Relaxed structures from a DFT study of interstitial Fe in Bi2Se3 (R-3m)

They can include metastable forms and reference structures, such as a clean host or a free molecule. Learned potentials proposed many of the starting structures, and made any amorphous part.

A periodic cell (Bi20FeSe30, charge +2, atomic moments summing to 3.6 μB), relaxed in r2SCAN+rVV10 with forces of up to 0.12 eV/Å left:
51
Lattice="-10.3616 3.5894 0 -4.1447 -4.7858 -9.76 -6.217 -5.9823 9.76" pbc="T T T"
Bi -8.28 -2.455 -7.989
Bi -12.522 -2.431 -7.987
Se -14.509 -3.58 -6.325
Se -6.257 -3.581 -6.349
Se -10.394 -3.546 -6.328
Se -12.384 -0.047 -6.316
Fe -10.367 -1.228 -5.617
Se -16.597 -4.81 -3.571
Se -12.476 -4.807 -3.545
Se -8.297 -4.81 -3.546
Se -6.247 -1.256 -3.524
Se -14.533 -1.232 -3.531
Se -10.353 -1.25 -3.265
Bi -18.695 -5.992 -1.998
Bi -14.567 -6.008 -2.029
Bi -10.389 -5.992 -2.037
Bi -6.249 -6.036 -2.02
Bi -4.121 -2.422 -1.981
Bi -12.568 -2.462 -1.9
Bi -8.176 -2.462 -1.921
Bi -10.397 1.288 -1.896
Se -16.604 -7.197 -0.084
Se -8.33 -7.183 -0.059
Se -4.166 -0.026 -0.052
Se -12.412 -7.214 -0.009
Se -14.53 -3.621 -0.043
Se -10.428 -3.644 0.018
Se -6.194 -3.607 0.031
Se -12.457 -0.027 -0.028
Se -8.307 -0.037 -0.037
Bi -10.483 -8.327 1.829
Bi -16.63 -4.757 1.774
Bi -12.34 -4.721 1.828
Bi -6.227 -1.344 1.818
Bi -8.288 -4.83 1.939
Bi -10.356 -1.207 1.913
Bi -2.111 -1.234 1.899
Bi -14.477 -1.246 1.954
Se -14.61 -6.021 3.437
Se -10.4 -5.998 3.449
Se -6.226 -6.03 3.455
Se -12.404 -2.413 3.483
Se -8.278 -2.412 3.45
Se -4.165 -2.418 3.457
Se -8.31 -7.213 6.208
Se -14.551 -3.616 6.232
Se -10.408 -3.621 6.196
Se -6.257 -3.609 6.196
Bi -8.341 -4.797 7.722
Bi -12.475 -4.801 7.777
Se -6.251 -5.974 9.705

A periodic cell (Bi20FeSe30, charge +2, atomic moments summing to 3.8 μB), relaxed in r2SCAN+rVV10 with forces of up to 0.25 eV/Å left:
51
Lattice="-10.3616 3.5894 0 -4.1447 -4.7858 -9.76 -6.217 -5.9823 9.76" pbc="T T T"
Bi -12.393 -2.33 -7.868
Bi -8.322 -2.394 -7.847
Se -6.193 -3.715 -6.28
Se -14.565 -3.522 -6.306
Se -10.35 -3.541 -6.282
Se -12.38 0.002 -6.254
Fe -6.233 -5.983 -5.002
Se -12.366 -4.825 -3.504
Se -8.144 -4.85 -3.468
Se -16.516 -4.661 -3.497
Se -14.56 -1.264 -3.466
Se -10.303 -1.229 -3.498
Se -6.188 -1.183 -3.522
Bi -18.653 -5.955 -2.013
Bi -14.398 -5.98 -1.953
Bi -4.143 -2.371 -1.963
Bi -10.334 1.192 -1.986
Bi -10.33 -6.042 -1.92
Bi -12.343 -2.439 -1.936
Bi -8.206 -2.357 -1.925
Bi -6.168 -5.969 -1.708
Se -12.394 -7.168 -0.071
Se -20.631 -7.138 -0.078
Se -12.391 -0.048 -0.055
Se -4.136 0.01 -0.071
Se -16.535 -7.189 0.045
Se -10.322 -3.573 -0.005
Se -6.158 -3.551 0.042
Se -8.229 -0.024 -0.001
Se -8.298 -7.223 0.055
Se -14.424 -3.594 0.06
Bi -2.02 -1.205 1.657
Bi -14.404 -1.246 1.942
Bi -10.351 -1.241 1.91
Bi -6.231 -1.133 1.913
Bi -10.26 -8.392 1.972
Bi -16.495 -4.786 1.958
Bi -12.354 -4.835 1.956
Bi -8.211 -4.785 1.964
Se -14.45 -6.008 3.493
Se -10.285 -5.998 3.509
Se -6.138 -5.96 3.502
Se -12.365 -2.424 3.501
Se -8.25 -2.363 3.478
Se -4.003 -2.318 3.452
Se -8.262 -7.214 6.239
Se -14.486 -3.581 6.227
Se -10.331 -3.571 6.239
Se -6.19 -3.591 6.227
Bi -12.416 -4.756 7.779
Bi -8.283 -4.792 7.778

A periodic cell (Bi20FeSe30, charge +1, atomic moments summing to 2.9 μB), relaxed in r2SCAN+rVV10 with forces of up to 0.21 eV/Å left:
51
Lattice="-10.3616 3.5894 0 -4.1447 -4.7858 -9.76 -6.217 -5.9823 9.76" pbc="T T T"
Se -4.158 -4.777 -9.751
Bi -12.423 -2.411 -7.851
Bi -8.271 -2.411 -7.84
Se -14.481 -3.587 -6.276
Se -10.342 -3.572 -6.271
Se -6.206 -3.597 -6.274
Se -12.428 -0.044 -6.292
Se -16.578 -4.795 -3.472
Se -12.444 -4.795 -3.484
Se -8.304 -4.809 -3.505
Se -14.537 -1.247 -3.477
Se -10.331 -1.205 -3.474
Se -6.031 -1.137 -3.529
Bi -10.379 -6.011 -1.952
Bi -12.42 -2.39 -1.956
Bi -18.666 -5.982 -1.934
Bi -6.262 -5.998 -1.946
Bi -8.318 -2.452 -1.9
Bi -4.121 -2.498 -1.863
Bi -10.284 1.155 -1.875
Bi -14.501 -5.889 -1.844
Se -10.277 -3.576 -0.08
Se -16.566 -7.171 -0.006
Se -8.301 -7.191 0.015
Se -12.417 -7.136 0.021
Se -14.502 -3.618 -0.025
Se -6.215 -3.595 0.009
Se -12.406 -0.033 0.021
Se -8.277 -0.01 -0.048
Se -4.125 0.001 0.002
Bi -10.356 -8.452 1.892
Bi -16.599 -4.8 1.931
Bi -12.511 -4.784 1.917
Bi -8.195 -4.761 1.907
Bi -6.177 -1.176 1.947
Bi -2.05 -1.204 1.931
Bi -14.481 -1.167 1.976
Bi -10.345 -1.213 1.964
Se -10.35 -5.932 3.384
Se -14.492 -5.972 3.486
Se -6.19 -5.98 3.495
Se -12.417 -2.357 3.494
Se -8.25 -2.382 3.487
Se -4.138 -2.382 3.508
Fe -10.024 -5.966 5.773
Se -8.296 -7.527 6.13
Se -10.425 -3.561 6.185
Se -6.222 -3.622 6.228
Se -14.505 -3.617 6.295
Bi -8.351 -4.723 7.745
Bi -12.447 -4.788 7.885

A periodic cell (Bi20FeSe30, charge +2, atomic moments summing to 3.6 μB), relaxed in r2SCAN+rVV10 with forces of up to 0.12 eV/Å left:
51
Lattice="-10.3616 3.5894 0 -4.1447 -4.7858 -9.76 -6.217 -5.9823 9.76" pbc="T T T"
Bi -12.424 -2.518 -7.908
Bi -8.304 -2.41 -7.822
Se -14.474 -3.584 -6.272
Se -10.359 -3.59 -6.265
Se -6.196 -3.557 -6.287
Se -12.443 0.063 -6.29
Se -16.6 -4.795 -3.526
Se -12.449 -4.785 -3.526
Se -8.283 -4.789 -3.531
Se -14.523 -1.197 -3.502
Se -10.346 -1.2 -3.509
Se -6.223 -1.214 -3.491
Bi -14.536 -5.969 -2.001
Bi -10.386 -5.971 -1.963
Bi -6.251 -5.986 -1.99
Bi -12.438 -2.38 -1.992
Bi -8.301 -2.426 -1.98
Bi -18.669 -5.976 -1.945
Bi -4.257 -2.437 -1.858
Bi -10.225 1.147 -1.887
Se -16.579 -7.184 -0.017
Se -8.292 -7.177 -0.042
Se -12.444 -7.15 -0.017
Se -14.458 -3.604 0.027
Se -10.376 -3.575 -0.016
Se -6.215 -3.599 -0.005
Se -4.145 -0.006 0.007
Se -10.356 3.574 -0.003
Se -12.477 -0.035 0.057
Se -8.245 0.002 0.067
Bi -10.423 -8.39 1.798
Bi -16.55 -4.827 1.813
Bi -8.321 -4.732 1.818
Bi -12.534 -4.716 1.868
Bi -14.389 -1.111 1.867
Bi -10.339 -1.218 1.979
Bi -6.166 -1.219 1.989
Bi -2.043 -1.176 1.952
Se -14.522 -5.959 3.45
Se -10.289 -6.01 3.481
Se -6.295 -6.004 3.48
Se -12.448 -2.387 3.489
Se -8.275 -2.417 3.494
Se -4.09 -2.39 3.516
Fe -8.271 -7.188 4.183
Se -10.36 -3.6 6.246
Se -14.513 -3.628 6.273
Se -6.239 -3.593 6.268
Se -8.257 -7.212 6.532
Bi -12.387 -4.794 7.817
Bi -8.304 -4.673 7.897

A periodic cell (Bi20FeSe30, atomic moments summing to 2.3 μB), relaxed in r2SCAN+rVV10:
51
Lattice="-10.3616 3.5894 0 -4.1447 -4.7858 -9.76 -6.217 -5.9823 9.76" pbc="T T T"
Bi -12.442 -2.38 -7.847
Bi -8.304 -2.325 -7.834
Se -14.465 -3.572 -6.274
Se -10.348 -3.535 -6.3
Se -6.071 -3.468 -6.343
Se -12.583 0.129 -6.335
Fe -4.14 -2.375 -4.892
Se -8.286 -4.763 -3.5
Se -16.604 -4.746 -3.507
Se -12.44 -4.742 -3.49
Se -6.059 -1.287 -3.45
Se -10.344 -1.229 -3.498
Se -14.469 -1.04 -3.459
Bi -18.669 -5.971 -1.969
Bi -10.385 -5.953 -1.971
Bi -14.542 -5.932 -1.976
Bi -6.223 -5.931 -1.993
Bi -8.258 -2.399 -1.921
Bi -12.395 -2.35 -1.948
Bi -10.338 1.166 -1.949
Bi -4.137 -2.38 -1.636
Se -12.473 -7.143 -0.097
Se -8.223 -7.122 -0.086
Se -10.337 -3.55 -0.052
Se -16.558 -7.187 -0.015
Se -14.523 -3.589 0.028
Se -8.301 0.045 -0.008
Se -4.126 0.068 0.047
Se -6.276 -3.608 0.063
Se -12.387 0.002 0.073
Bi -10.361 -8.351 1.613
Bi -12.465 -4.793 1.922
Bi -16.599 -4.74 1.898
Bi -14.477 -1.188 1.949
Bi -6.192 -1.171 1.948
Bi -8.276 -4.798 1.969
Bi -10.32 -1.209 1.953
Bi -2.015 -1.188 1.969
Se -10.391 -6.102 3.435
Se -6.214 -5.966 3.477
Se -14.515 -5.913 3.477
Se -12.422 -2.4 3.466
Se -8.258 -2.395 3.485
Se -4.128 -2.354 3.469
Se -10.397 -3.568 6.25
Se -8.427 -7.261 6.32
Se -14.511 -3.606 6.277
Se -6.226 -3.59 6.269
Bi -12.417 -4.762 7.823
Bi -8.341 -4.755 7.767
Se -16.59 -2.424 9.69

A periodic cell (Bi20FeSe30, charge +1, atomic moments summing to 2.9 μB), relaxed in r2SCAN+rVV10 with forces of up to 0.13 eV/Å left:
51
Lattice="-10.3616 3.5894 0 -4.1447 -4.7858 -9.76 -6.217 -5.9823 9.76" pbc="T T T"
Bi -12.424 -2.48 -7.889
Bi -8.258 -2.418 -7.833
Se -14.473 -3.594 -6.281
Se -10.348 -3.599 -6.293
Se -6.19 -3.582 -6.26
Se -12.377 0.079 -6.232
Se -16.582 -4.813 -3.514
Se -12.428 -4.796 -3.504
Se -8.289 -4.792 -3.515
Se -14.506 -1.215 -3.507
Se -10.346 -1.216 -3.491
Se -6.252 -1.231 -3.474
Bi -14.493 -5.975 -1.951
Bi -6.23 -6 -1.978
Bi -12.417 -2.399 -1.957
Bi -18.644 -5.976 -1.935
Bi -10.363 -5.987 -1.935
Bi -8.304 -2.438 -1.95
Bi -4.214 -2.442 -1.915
Bi -10.277 1.19 -1.929
Se -16.569 -7.201 -0.011
Se -12.415 -7.181 -0.016
Se -8.281 -7.183 -0.033
Se -14.5 -3.577 0.003
Se -10.362 -3.593 0.002
Se -6.199 -3.603 -0.021
Se -8.286 0.045 0.024
Se -4.122 -0.016 -0.014
Se -10.355 3.571 -0.009
Se -12.477 -0.03 0.051
Bi -16.527 -4.835 1.833
Bi -12.489 -4.752 1.837
Bi -10.319 -8.396 1.945
Bi -6.174 -1.222 1.945
Bi -2.031 -1.183 1.938
Bi -14.424 -1.141 1.858
Bi -8.252 -4.812 1.959
Bi -10.334 -1.242 1.956
Se -14.501 -5.97 3.443
Se -6.262 -6.07 3.523
Se -12.441 -2.394 3.458
Se -8.251 -2.399 3.501
Se -4.113 -2.387 3.486
Se -10.585 -5.818 3.737
Fe -8.601 -6.987 3.874
Se -8.278 -7.191 6.331
Se -14.499 -3.627 6.271
Se -10.353 -3.571 6.27
Se -6.205 -3.594 6.264
Bi -12.39 -4.797 7.823
Bi -8.275 -4.735 7.842

A periodic cell (Bi38FeSe57, charge +2, atomic moments summing to 3.8 μB), relaxed in r2SCAN+rVV10:
96
Lattice="-4.1447 9.5717 -9.76 -14.5063 3.5894 0 -4.1447 11.9646 9.76" pbc="T T T"
Bi -6.199 8.382 -7.77
Bi -12.44 11.937 -7.825
Bi -16.588 11.963 -7.826
Bi -8.284 11.976 -7.777
Se -14.515 10.765 -6.269
Se -12.436 14.338 -6.272
Se -16.567 14.365 -6.281
Se -8.309 14.385 -6.27
Se -4.13 7.169 -6.245
Se -10.366 10.777 -6.241
Se -6.196 10.786 -6.248
Se -10.382 5.966 -3.512
Se -6.213 5.974 -3.519
Se -16.569 9.577 -3.49
Se -12.449 9.582 -3.515
Se -8.291 9.572 -3.528
Se -4.126 9.562 -3.52
Se -14.522 13.191 -3.495
Se -10.361 13.196 -3.506
Se -6.21 13.174 -3.521
Se -8.265 16.744 -3.489
Se -16.57 16.757 -3.507
Se -12.43 16.859 -3.47
Bi -8.295 4.774 -1.984
Bi -10.38 8.37 -1.99
Bi -6.218 8.367 -1.99
Bi -12.445 11.989 -1.975
Bi -8.293 11.973 -1.987
Bi -18.658 15.551 -1.979
Bi -12.444 4.782 -1.918
Bi -4.138 4.813 -1.936
Bi -14.497 8.377 -1.933
Bi -16.592 11.963 -1.942
Bi -6.202 15.544 -1.93
Bi -14.541 15.576 -1.937
Bi -10.298 15.563 -1.909
Bi -16.581 19.118 -1.912
Bi -8.254 19.112 -1.912
Bi -12.419 19.151 -1.662
Se -10.354 3.612 0.023
Se -6.217 3.589 0
Se -2.08 3.568 -0.023
Se -8.288 7.148 -0.05
Se -12.419 7.187 0
Se -4.154 7.194 -0.005
Se -14.483 10.763 0.016
Se -10.386 10.785 -0.047
Se -6.192 10.789 -0.048
Se -16.584 14.374 -0.002
Se -12.421 14.356 0.019
Se -8.302 14.36 -0.02
Se -18.646 17.932 0.002
Se -14.532 17.927 0.046
Se -10.337 17.931 0.046
Se -20.747 21.542 -0.016
Se -16.57 21.521 0.004
Se -8.305 21.529 0.001
Se -12.434 21.567 0.049
Bi -8.304 9.565 1.661
Bi -10.347 5.938 1.912
Bi -6.256 5.946 1.915
Bi -14.496 5.987 1.918
Bi -16.597 9.589 1.925
Bi -12.469 9.605 1.911
Bi -4.142 9.598 1.911
Bi -6.182 13.139 1.934
Bi -14.521 13.174 1.929
Bi -10.426 13.152 1.908
Bi -18.638 20.342 1.943
Bi -12.431 16.744 1.984
Bi -8.279 16.727 1.975
Bi -16.572 16.754 1.979
Bi -14.506 20.349 1.988
Se -14.508 8.392 3.471
Se -10.26 8.437 3.472
Se -6.303 8.418 3.461
Se -8.293 11.857 3.468
Se -16.602 11.971 3.477
Se -12.458 11.973 3.488
Se -18.661 15.548 3.506
Se -14.513 15.543 3.52
Se -10.363 15.52 3.504
Se -6.202 15.524 3.494
Se -12.433 19.144 3.527
Se -16.597 19.153 3.519
Fe -8.29 9.573 4.88
Se -10.276 10.726 6.297
Se -6.318 10.708 6.288
Se -14.483 10.764 6.282
Se -16.577 14.342 6.288
Se -12.415 14.329 6.269
Se -8.288 14.377 6.272
Se -18.662 17.941 6.281
Bi -14.488 13.145 7.835
Bi -10.324 13.197 7.845
Bi -6.232 13.207 7.847

A periodic cell (Bi38FeSe57, charge +1, atomic moments summing to 3 μB), relaxed in r2SCAN+rVV10:
96
Lattice="-4.1447 9.5717 -9.76 -14.5063 3.5894 0 -4.1447 11.9646 9.76" pbc="T T T"
Bi -6.207 8.379 -7.796
Bi -12.439 11.941 -7.832
Bi -16.587 11.961 -7.827
Bi -8.29 11.97 -7.799
Se -4.139 7.172 -6.257
Se -14.512 10.763 -6.272
Se -10.366 10.771 -6.255
Se -6.208 10.776 -6.259
Se -12.442 14.337 -6.269
Se -16.575 14.357 -6.278
Se -8.303 14.376 -6.267
Se -10.37 5.975 -3.5
Se -6.213 5.979 -3.505
Se -16.572 9.576 -3.486
Se -12.439 9.579 -3.502
Se -8.292 9.572 -3.51
Se -4.134 9.562 -3.504
Se -14.52 13.179 -3.491
Se -10.362 13.18 -3.5
Se -6.212 13.166 -3.507
Se -16.574 16.744 -3.504
Se -8.273 16.748 -3.491
Se -12.444 16.816 -3.499
Bi -8.288 4.781 -1.96
Bi -10.37 8.373 -1.964
Bi -6.217 8.371 -1.962
Bi -12.441 11.981 -1.956
Bi -8.291 11.971 -1.963
Bi -18.657 15.55 -1.958
Bi -12.438 4.784 -1.924
Bi -4.14 4.809 -1.928
Bi -14.497 8.379 -1.931
Bi -16.587 11.964 -1.933
Bi -6.203 15.549 -1.931
Bi -14.531 15.567 -1.932
Bi -10.319 15.562 -1.925
Bi -16.571 19.12 -1.933
Bi -8.262 19.127 -1.917
Bi -12.41 19.146 -1.772
Se -10.357 3.598 0.012
Se -6.216 3.589 0
Se -2.077 3.581 -0.011
Se -12.426 7.183 0.002
Se -8.29 7.155 -0.027
Se -4.156 7.192 0.003
Se -14.492 10.767 0.014
Se -10.386 10.784 -0.027
Se -6.208 10.778 -0.028
Se -16.589 14.366 0.007
Se -12.42 14.354 0.018
Se -8.303 14.363 -0.019
Se -18.64 17.939 -0.007
Se -14.515 17.937 0.027
Se -10.338 17.932 0.028
Se -20.738 21.538 -0.014
Se -16.567 21.523 -0.004
Se -8.296 21.532 0
Se -12.432 21.56 0.027
Bi -8.313 9.57 1.772
Bi -14.502 5.984 1.925
Bi -10.355 5.951 1.916
Bi -6.253 5.959 1.936
Bi -16.596 9.583 1.93
Bi -12.461 9.589 1.919
Bi -4.152 9.594 1.931
Bi -6.192 13.149 1.93
Bi -14.519 13.168 1.931
Bi -10.404 13.154 1.924
Bi -18.643 20.34 1.935
Bi -12.433 16.745 1.963
Bi -8.282 16.734 1.958
Bi -16.572 16.755 1.958
Bi -14.506 20.345 1.96
Se -14.512 8.383 3.48
Se -10.314 8.398 3.491
Se -6.293 8.416 3.507
Se -8.279 11.9 3.498
Se -16.598 11.971 3.485
Se -12.45 11.968 3.491
Se -14.511 15.55 3.508
Se -10.362 15.536 3.5
Se -6.203 15.535 3.491
Se -18.656 15.56 3.502
Se -12.432 19.144 3.509
Se -16.588 19.153 3.504
Fe -8.289 9.572 4.88
Se -10.285 10.728 6.253
Se -6.264 10.746 6.27
Se -14.486 10.763 6.275
Se -12.42 14.34 6.267
Se -16.573 14.35 6.281
Se -8.281 14.377 6.27
Se -18.653 17.948 6.279
Bi -14.488 13.151 7.83
Bi -10.327 13.183 7.824
Bi -6.223 13.193 7.845

A periodic cell (Bi38FeSe57, charge +3, atomic moments summing to 4.4 μB), relaxed in r2SCAN+rVV10:
96
Lattice="-4.1447 9.5717 -9.76 -14.5063 3.5894 0 -4.1447 11.9646 9.76" pbc="T T T"
Bi -8.386 11.916 -8.018
Bi -16.572 11.994 -7.796
Bi -12.467 11.968 -7.845
Se -4.158 7.182 -6.276
Se -14.504 10.785 -6.258
Se -10.356 10.781 -6.326
Se -6.23 10.902 -6.298
Se -8.184 14.297 -6.297
Se -16.616 14.38 -6.289
Se -12.443 14.383 -6.292
Fe -6.236 13.158 -5.52
Se -10.363 5.991 -3.536
Se -6.232 6.01 -3.523
Se -16.574 9.572 -3.545
Se -12.411 9.587 -3.535
Se -8.303 9.607 -3.487
Se -4.128 9.596 -3.487
Se -14.493 13.173 -3.525
Se -10.344 13.169 -3.479
Se -16.575 16.739 -3.466
Se -12.409 16.746 -3.509
Se -8.264 16.753 -3.477
Se -6.225 13.159 -3.188
Bi -8.298 4.795 -1.984
Bi -4.155 4.792 -2.001
Bi -14.524 8.364 -1.989
Bi -10.403 8.373 -2.027
Bi -6.206 8.403 -1.969
Bi -16.561 11.949 -1.986
Bi -12.468 11.998 -1.97
Bi -12.445 19.138 -1.985
Bi -8.291 19.171 -2.002
Bi -10.342 15.526 -1.949
Bi -14.46 15.573 -1.934
Bi -16.575 19.149 -1.918
Bi -8.373 11.912 -1.808
Bi -18.484 15.488 -1.789
Bi -6.192 15.737 -1.789
Se -2.066 3.6 -0.072
Se -10.372 3.614 -0.008
Se -6.228 3.606 -0.033
Se -12.427 7.194 -0.017
Se -8.251 7.175 0.049
Se -4.148 7.193 -0.031
Se -14.492 10.772 -0.018
Se -6.238 10.766 0.014
Se -16.54 14.336 0.006
Se -12.417 14.353 -0.006
Se -8.303 14.359 0.024
Se -14.496 17.938 -0.01
Se -18.638 17.953 0.023
Se -10.354 17.997 0.047
Se -16.579 21.55 -0.009
Se -12.434 21.533 -0.029
Se -20.724 21.576 0.008
Se -10.421 10.731 0.063
Bi -14.457 5.947 1.732
Bi -16.589 9.665 1.744
Bi -6.357 6.053 1.82
Bi -10.372 20.186 1.832
Bi -10.386 5.985 1.943
Bi -12.328 9.627 1.886
Bi -12.462 16.724 1.943
Bi -14.521 20.328 1.913
Bi -8.256 9.612 1.999
Bi -4.143 9.585 1.951
Bi -14.463 13.154 1.97
Bi -10.331 13.214 1.979
Bi -6.195 13.17 1.955
Bi -8.264 16.733 1.985
Bi -16.571 16.759 1.956
Bi -18.633 20.346 1.954
Se -14.635 8.313 3.482
Se -10.373 8.395 3.497
Se -6.212 8.364 3.493
Se -16.574 11.948 3.456
Se -12.414 11.953 3.507
Se -8.275 11.995 3.529
Se -14.504 15.543 3.514
Se -18.64 15.555 3.506
Se -10.36 15.574 3.522
Se -6.193 15.556 3.517
Se -16.568 19.149 3.501
Se -12.431 19.133 3.463
Se -10.371 10.761 6.248
Se -6.223 10.761 6.222
Se -16.569 14.363 6.239
Se -12.433 14.373 6.238
Se -8.3 14.36 6.226
Se -18.645 17.946 6.228
Se -14.518 10.783 6.297
Bi -14.482 13.2 7.826
Bi -10.369 13.157 7.783
Bi -6.224 13.168 7.759
Bi -16.579 16.74 7.79
Se -18.647 15.559 9.736

A periodic cell (Bi38FeSe57, charge +2, atomic moments summing to 3.7 μB), relaxed in r2SCAN+rVV10:
96
Lattice="-4.1447 9.5717 -9.76 -14.5063 3.5894 0 -4.1447 11.9646 9.76" pbc="T T T"
Se -4.159 9.568 -9.745
Bi -6.248 8.386 -7.811
Bi -16.611 11.945 -7.824
Bi -12.428 11.959 -7.774
Bi -8.299 11.972 -7.806
Se -4.171 7.159 -6.306
Se -14.518 10.749 -6.297
Se -10.401 10.754 -6.272
Se -6.234 10.766 -6.265
Se -16.578 14.335 -6.279
Se -12.45 14.347 -6.271
Se -8.306 14.359 -6.272
Se -6.195 5.965 -3.46
Se -8.308 9.557 -3.483
Se -4.147 9.577 -3.462
Se -10.382 13.159 -3.483
Se -6.25 13.169 -3.496
Se -16.589 16.742 -3.498
Se -12.446 16.77 -3.491
Se -8.31 16.764 -3.481
Se -10.365 5.973 -3.444
Se -16.597 9.51 -3.415
Se -12.45 9.571 -3.43
Se -14.525 13.174 -3.443
Bi -6.224 8.357 -1.952
Bi -18.679 15.582 -1.967
Bi -16.598 19.116 -1.969
Bi -12.473 19.165 -1.958
Bi -8.271 4.795 -1.936
Bi -10.344 8.381 -1.91
Bi -12.429 11.983 -1.913
Bi -8.303 11.965 -1.947
Bi -14.485 15.585 -1.935
Bi -10.369 15.554 -1.948
Bi -6.233 15.564 -1.945
Bi -8.295 19.155 -1.941
Bi -12.323 4.741 -1.814
Bi -4.188 4.818 -1.764
Bi -14.447 8.424 -1.791
Bi -16.581 12.099 -1.829
Se -16.527 21.579 -0.072
Se -10.406 3.599 -0.043
Se -6.237 3.582 0.02
Se -2.086 3.583 0.05
Se -12.438 7.174 0.027
Se -8.294 7.163 0.004
Se -4.161 7.191 0.023
Se -6.23 10.725 -0.028
Se -14.517 10.775 0.02
Se -10.373 10.765 0.001
Se -16.599 14.326 -0.044
Se -12.451 14.373 -0.001
Se -8.312 14.355 -0.035
Se -18.653 17.96 -0.031
Se -14.533 17.957 -0.006
Se -10.396 17.964 -0.013
Se -20.719 21.546 -0.023
Se -12.454 21.543 0.004
Bi -6.255 13.008 1.786
Bi -8.436 16.8 1.792
Bi -18.606 20.386 1.818
Bi -10.377 5.975 1.949
Bi -6.237 5.994 1.943
Bi -8.324 9.545 1.912
Bi -12.449 9.577 1.945
Bi -14.513 13.169 1.949
Bi -10.384 13.162 1.899
Bi -12.491 16.734 1.909
Bi -16.615 16.779 1.921
Bi -14.503 20.311 1.937
Bi -14.516 5.972 1.959
Bi -16.594 9.569 1.962
Bi -4.164 9.553 1.966
Se -6.21 15.529 3.179
Se -8.294 11.961 3.434
Se -18.681 15.563 3.447
Se -10.376 15.57 3.434
Se -16.603 19.134 3.45
Se -14.511 8.374 3.485
Se -10.371 8.366 3.477
Se -6.236 8.378 3.486
Se -16.58 11.98 3.492
Se -12.438 11.982 3.473
Se -14.54 15.561 3.469
Se -12.461 19.136 3.48
Fe -6.158 15.583 5.54
Se -14.524 10.755 6.251
Se -10.377 10.79 6.274
Se -6.239 10.79 6.308
Se -16.59 14.383 6.288
Se -12.426 14.357 6.281
Se -8.22 14.452 6.286
Se -18.706 17.971 6.328
Bi -14.529 13.145 7.773
Bi -10.441 13.135 7.886
Bi -6.235 13.113 7.953

A periodic cell (Bi38FeSe57, charge +2, atomic moments summing to 3.6 μB), relaxed in r2SCAN+rVV10:
96
Lattice="-4.1447 9.5717 -9.76 -14.5063 3.5894 0 -4.1447 11.9646 9.76" pbc="T T T"
Bi -16.597 11.941 -7.784
Bi -12.444 11.965 -7.796
Bi -8.311 11.962 -7.847
Se -4.166 7.172 -6.268
Se -14.514 10.774 -6.255
Se -10.367 10.778 -6.271
Se -6.222 10.759 -6.312
Se -16.618 14.359 -6.3
Se -12.47 14.365 -6.276
Se -8.31 14.368 -6.309
Fe -18.655 17.992 -4.199
Se -10.376 5.97 -3.484
Se -6.238 5.999 -3.479
Se -16.607 9.575 -3.47
Se -12.463 9.557 -3.491
Se -8.328 9.596 -3.472
Se -14.534 13.175 -3.462
Se -10.374 13.156 -3.462
Se -6.126 13.182 -3.459
Se -4.164 9.594 -3.43
Se -12.449 16.738 -3.439
Se -8.283 16.739 -3.449
Se -16.652 16.779 -3.411
Bi -12.462 4.809 -1.953
Bi -10.391 8.342 -1.956
Bi -12.475 11.947 -1.969
Bi -8.271 4.818 -1.919
Bi -4.161 4.788 -1.932
Bi -14.531 8.381 -1.931
Bi -6.26 8.394 -1.942
Bi -8.394 11.925 -1.859
Bi -16.597 11.96 -1.925
Bi -10.362 15.559 -1.92
Bi -12.418 19.149 -1.904
Bi -8.302 19.123 -1.939
Bi -18.655 15.494 -1.762
Bi -14.42 15.507 -1.827
Bi -6.268 15.578 -1.781
Bi -16.516 19.167 -1.779
Se -10.33 10.801 -0.053
Se -10.384 3.555 -0.026
Se -6.241 3.599 0.014
Se -2.103 3.587 -0.02
Se -12.443 7.184 -0.015
Se -8.323 7.189 0.009
Se -4.213 7.206 -0.019
Se -14.509 10.77 -0.008
Se -6.254 10.766 0.023
Se -16.583 14.34 0.036
Se -12.484 14.362 -0.029
Se -8.309 14.35 0.016
Se -14.515 17.939 0.03
Se -10.371 17.932 0.014
Se -20.742 21.532 0.023
Se -16.595 21.546 0.035
Se -12.449 21.53 0.013
Se -8.303 21.509 -0.001
Se -18.671 17.945 0.059
Bi -14.546 5.835 1.805
Bi -16.736 9.624 1.805
Bi -12.393 9.605 1.835
Bi -10.399 6.004 1.94
Bi -6.276 5.965 1.924
Bi -8.311 16.754 1.949
Bi -10.403 20.309 1.928
Bi -8.292 9.546 1.952
Bi -4.184 9.576 1.959
Bi -14.54 13.131 1.952
Bi -10.364 13.158 1.983
Bi -6.234 13.167 1.963
Bi -16.595 16.739 1.974
Bi -12.452 16.739 1.959
Bi -18.669 20.331 1.973
Bi -14.524 20.344 1.959
Se -14.539 8.399 3.199
Se -10.391 8.359 3.468
Se -6.249 8.366 3.494
Se -16.616 11.943 3.467
Se -12.437 11.94 3.469
Se -8.332 11.955 3.493
Se -14.509 15.529 3.493
Se -10.382 15.541 3.496
Se -18.676 15.551 3.504
Se -6.24 15.552 3.499
Se -16.586 19.139 3.501
Se -12.45 19.131 3.492
Se -14.521 10.716 6.333
Se -10.381 10.761 6.342
Se -6.233 10.759 6.29
Se -16.582 14.361 6.315
Se -12.455 14.375 6.33
Se -8.315 14.356 6.292
Se -18.685 17.951 6.282
Bi -6.239 13.163 7.829
Bi -10.361 13.173 7.86
Bi -14.502 13.301 7.946
